DFT results

NiAs-type chromium monoantimonide, (11-20)-oriented surface, 8.0 Å film
functional: DFT-PBEsol
magnetization M: 1.5 Bohr magnetons per atom

Pb1 Se1 Sn1 Te1 [R3m]
functional: DFT (r2SCAN)
calculated minimum direct band gap: 0.377 eV

HfZrTiN3 [Imm2], (010) surface, 4.5 Å film
functional: DFT-PBE
surface energy per unit area: 1.4 J/m²

Ga1 In1 S2 [P-3m1], under +0.75% of biaxial strain in the (0001) plane
functional: PBE+D3(BJ)
lattice parameter along the a axis: 3.751 Å
unit cell dimension c: 15.79 Å

TiO2 (titanium(IV) oxide) [P6222], (10-11)-oriented surface, 7.8 Å film
functional: DFT-PBE
conduction band minimum below the vacuum level: 4.4 eV
expt.: TiO2 (phase not stated): electron affinity = 3.9 eV

GeSb2Se2Te2 [R-3m], (10-11) surface, 10.6 Å film
functional: r2SCAN+rVV10
remark: doubtful: it includes the strain energy of another functional's geometry
surface energy per unit area: 0.3 J/m²

Mg1 O2 Zn1 [P3m1], (11-20)-oriented surface, 8.2 Å film
functional: DFT-PBEsol
surface energy per unit area: 1.2 J/m²

In2AsSb [P-4m2], Sn substituting for In, 1 in 16
functional: DFT-PBE
lattice parameter along the a axis: 4.548 Å
unit cell dimension c: 6.433 Å
mean dopant-site bond length (CN = 4): 2.799 Å
per-atom volume change ΔV/V0: 0.695 %

Fe6 Ge3 Li1 Si1 [R3m]
functional: PW91
remark: doubtful: it includes the strain energy of another functional's geometry
alloy formation enthalpy from the R-3m parent compounds LiFe6Ge4 and LiFe6Si4: -0.661 meV atom⁻¹

Ga1 Ge3 Ta12 [Fm-3]
functional: MACE-MPA-0 (machine-learned potential)
bulk modulus B: 177 GPa

Cd1 Hg2 S2 Se2 Zn1 [Pmm2]
functional: DFT (r2SCAN)
lattice parameter along the a axis: 4.147 Å
lattice constant b: 8.407 Å
unit cell dimension c: 5.925 Å
crystal density: 6.440 g/cm3
average nearest-neighbor distance: 2.491 Å
mean Cd–neighbor distance (4 nearest neighbors): 2.593 Å

Bi1 Sb1 Se3 [R3m], 2D sheet, 2 layers
functional: PBE+D3(BJ)
remark: doubtful
conduction band minimum below the vacuum level: 5.1 eV

Al3 In1 P2 Sb2 [Fmm2]
functional: PET-MAD-S 1.6 (machine-learned potential)
Voigt–Reuss–Hill shear modulus: 31.44 GPa
Young's modulus E in the Hill approximation: 80.43 GPa
maximum zone-centre vibrational frequency of the computational cell: 382.9 cm⁻¹
alloy formation enthalpy from the P-4m2 parent compounds In2PSb and Al2PSb: 4.272 meV atom⁻¹
νH: 0.279
empirical-model Hv: 4.748 GPa

WMoO6 [P4mm]
functional: SCAN
calculated widest band gap in the vicinity of the Fermi level: 0.411 eV
calculated energy of the lowest unoccupied state relative to the highest occupied state: 0.411 eV

Cd3HgZnSe5 [Cm], neutral Se vacancy (site 6 of 6), 40-atom cell, from the pure elements
functional: r2SCAN+rVV10
remark: doubtful: it includes the strain energy of another functional's geometry
energy of formation: 2.0 eV

InSc2N3 [Immm]
functional: PET-MAD-S 1.6+D3(BJ) (machine-learned potential)
mean atomic volume: 12 Å^3/atom

Zr3C2N [P6322]
functional: PET-OMat-S (machine-learned potential)
mean atomic volume: 13 Å^3/atom

NbMoAs2 [Imm2]
functional: DFT-PBE
remark: doubtful: it includes the strain energy of another functional's geometry
ΔHf: -0.4 eV/atom

Cd2 S1 Se1 Te2 Zn2 [Pmm2]
functional: MACE-MPA-0 (machine-learned potential)
Voigt–Reuss–Hill shear modulus: 17.13 GPa
Young's modulus E in the Hill approximation: 45.52 GPa
maximum zone-centre vibrational frequency of the computational cell: 246.0 cm⁻¹
alloy formation enthalpy from the Pmm2 parent compounds Cd4SSeTe2 and Zn4SSeTe2: 10.56 meV atom⁻¹
νH: 0.329
speed of sound (longitudinal, polycrystalline): 3.592 km s⁻¹

Bi1 S2 Sb3 Te4, 2D sheet
functional: DFT-PBEsol
average nearest-neighbor distance: 2.921 Å
distance between the outermost atomic planes: 6.870 Å
lattice parameter along the a axis: 4.139 Å
lattice constant b: 7.184 Å
mean S–neighbor distance (6 nearest neighbors): 2.913 Å

thorite (thorium(IV) silicate), neutral O self-interstitial, 36-atom cell
functional: rev-vdW-DF2
calculated widest band gap in the vicinity of the Fermi level: 4.305 eV
calculated energy of the lowest unoccupied state relative to the highest occupied state: 4.305 eV

C2 Hf2 N3 Zr3 [Immm], (010)-oriented surface, 9.1 Å film
functional: DFT-PBEsol
average nearest-neighbor distance: 2.197 Å
film thickness measured between the outermost atomic centers: 6.936 Å
shortest interatomic distance d_min: 2.092 Å

SnO2 (tin(IV) oxide) [P63/mmc]
functional: rigid-ion Morse (force field)
mean atomic volume: 29 Å^3/atom
expt.: SnO2 (P42/mnm): volume = 11.91 Å³/atom (diffraction)

HfTaNb4N6 [Pm], neutral N vacancy (next to 1 Hf, 3 Nb and 2 Ta), 24-atom cell, from the pure elements
functional: r2SCAN+SOC
remark: doubtful: it includes the strain energy of another functional's geometry
energy of formation: 3.0 eV

Br2 Cs3 I2 Rb1 [I4mm]
functional: DFT-PBEsol
crystal density: 4.540 g/cm3
average nearest-neighbor distance: 3.715 Å
lattice parameter along the a axis: 6.141 Å
unit cell dimension c: 17.41 Å
mean Cs–neighbor distance (14 nearest neighbors): 4.018 Å
mean Rb–neighbor distance (14 nearest neighbors): 4.001 Å

O8 Si2 Sn1 Ti1 [Immm], substitutional B on the Si site, 1 in 6
functional: DFT-PBE
calculated widest band gap in the vicinity of the Fermi level: 1.526 eV
calculated energy of the lowest unoccupied state relative to the highest occupied state: 0.251 eV

C1 Ge1 Si1 Sn1 [P3m1], (11-20)-oriented surface, 5.6 Å film
functional: DFT-PBE
work function Φ: 4.9 eV

rock-salt MgS [Fm-3m]
functional: PET-OMat-S (machine-learned potential)
mean atomic volume: 18 Å^3/atom
expt.: volume = 17.61 Å³/atom (diffraction)

Bi2BrI5 [Cm]
functional: r2SCAN+rVV10
electron effective mass m*: 0.41 m_e

Al1 B1 N2 [Pmc21]
functional: DFT-PBEsol
lattice parameter along the a axis: 2.817 Å
lattice constant b: 5.014 Å
unit cell dimension c: 4.556 Å
crystal density: 3.396 g/cm3
average nearest-neighbor distance: 1.657 Å
shortest interatomic distance d_min: 1.555 Å

Hf2 S1 Se1 Te2 [Cm], substitutional Cl on the S site (site 2 of 2), 1 in 4
functional: PBE+D3(BJ)
lattice parameter along the a axis: 26.36 Å
lattice constant b: 3.765 Å
unit cell dimension c: 6.510 Å
mean dopant-site bond length (CN = 3): 2.652 Å
per-atom volume change ΔV/V0: 0.139 %

C2 Nb1 Ta1 [R-3m]
functional: DFT-PBE
electronic density of states near the Fermi level (within about 0.4 eV): 0.346 states/eV per atom